DFT results

Compound	Space group	Case	Theory	Remark	Result	experiment
NiCu	P-6m2	-	DFT (r2SCAN)	doubtful	net moment 0.1 μB per atom	-
AlO$_4$P	I-4, #82	+2.4% uniaxial strain along [110], other dimensions held	AM05	-	mean electron mass 1.46 electron masses	-
NaZnP	P4/nmm	+3% uniaxial strain along [001]	DFT (PBE)	-	uniaxial stress, positive in tension 1.700 GPa	-
BaGe	Cmcm, #63	+2% uniaxial strain along [001]	DFT (PBEsol)	-	lattice constant a 4.987 Å; lattice constant b 11.96 Å; lattice constant c 4.333 Å; density 5.396 g/cm³; mean distance to the nearest neighbour 3.036 Å; shortest distance from Ge to its first shell of neighbours 2.650 Å	BaGe (Cmcm): a = 5.057, b = 11.942, c = 4.299 Å (diffraction, on the paper's own axes)
Al$_2$B$_3$Sb$_5$	I-4m2, #119	-1% biaxial strain in the (001) plane	CHGNet 0.3.0 (machine-learned potential)	doubtful: it relaxed to a cell whose proportions differ from the given one's by over 8%	volume 22 Å³ per atom	-
InO$_3$Sc	R3c, #161	-1.5% biaxial strain in the (10-10) plane	PET-OMAD-S+D3(BJ) (machine-learned potential)	-	volume 12 Å³ per atom	-
rock-salt GdN	-	at 12 GPa	PBEsol+U	-	density of states within about 0.2 eV of the Fermi level 0.056 states/eV per atom; spin polarisation near the Fermi level 73.56 %; largest spin moment on one atom 7.026 μB	GdN (Fm-3m): ordered moment 7 μB (film, 79.4 nm, for Gd, SQUID saturation magnetisation)
ordered Al$_{0.5}$Ga$_{0.5}$P	P3m1, #156	-	r²SCAN+D3(BJ)-ATM	-	lowest optical phonon at the zone centre (negative if imaginary) 95.63 cm⁻¹; mean electronic relative permittivity 8.293; long-wavelength refractive index (mean over directions) 2.880	-